First-principles data

compound; space group; case; theory; remark; calculated electronic band gap [eV]; measured
monoclinic ordered InTe₀.₂₅Se₀.₂₅S₀.₅; Cm; -; SCAN; -; 0.80; -
Sr2CuInO3Se; P4/nmm; on the lattice of Sr2CuInO3S; evGW0@r²SCAN; -; 1.87; unstrained Sr2CuInO3Se (P4/nmm): band gap = 1.88 eV (powder, diffuse reflectance)
tetragonal GaLiSe₄Zn₂; I4̄2m; -; r2SCAN; -; 2.23; -
Sn3S; R-3c; -; HSE12s+SOC; -; 0.00; -
MgAl2Se4; Fd-3m; -; PBEsol; -; 1.70; -
SrNi2Ge2; Fmmm; -; HSE03; -; 0.00; SrNi2Ge2 (ThCr2Si2 type, I4/mmm): band gap = 0 eV (a metal, no gap)
tetragonal LuNb₂O₈Sc; I4̄m2; same cell size and shape as LuScV₂O₈; TASK; -; 4.76; -
rhombohedral Mo₂Ta₂W₃; R3̄m; -; r²SCAN+SOC; -; 0.00; -
monoclinic ordered PbS₀.₇₅Te₀.₂₅; C2/m; -; GW (G₀W₀@r²SCAN); -; 0.97; -
orthorhombic ordered HfSn₀.₅Si₀.₅O₄; Cmm2; -; revPBE0; -; 5.51; -
tetragonal Nb₄ScTa₃; P4/mmm; -; HSE06; -; 0.00; -
tetragonal ordered ZnSn₀.₅Si₀.₅As₂; I4̄; -; HSE06; -; 1.35; -
GeSiC2; R3m; at 5 GPa; LDA; -; 0.19; -
hexagonal HfS₄V; P6̄m2; -; AM05+SOC; -; 0.00; -
chalcopyrite CuGaS₂; -; +1.5% biaxial strain parallel to (001), zero out-of-plane strain; HSE06; -; 2.02; unstrained CuGaS2 (chalcopyrite, I-42d): band gap = 2.53 eV (298 K, direct)
cubic AlO₆Pb₂Ta; Fm3̄m; -3% biaxial strain parallel to (001), zero out-of-plane strain; LDA; -; 2.37; -
tetragonal InMo₃; P4/mmm; -; HSE12s; -; 0.00; -
tetragonal CaSbSn₂; P4/mmm; -; r²SCAN+D3(BJ); -; 0.00; -
TiRu2MoN4; P3m1; -; HSE06; -; 0.00; -
cubic Y₃Zr; Pm3̄m; -; PBEsol; -; 0.00; -
orthorhombic ordered Ba₀.₅Sr₀.₅PtGe₃; Amm2; -1.5% uniaxial strain parallel to [001]; HSE06; -; 0.00; -
triclinic AgAuN₄Te₂; P1̄; ε = +1.5% along [010], all other strain components zero; HSE06+D3; doubtful: a control may not isolate what it is meant to, or may not be quite as described; 0.67; -
trigonal GaIn₂N₃; P3̄m1; 5 GPa; DD-r²SCANH; -; 1.75; -
tetragonal CdN₂Si; I4̄2d; -; HSE06; -; 2.93; -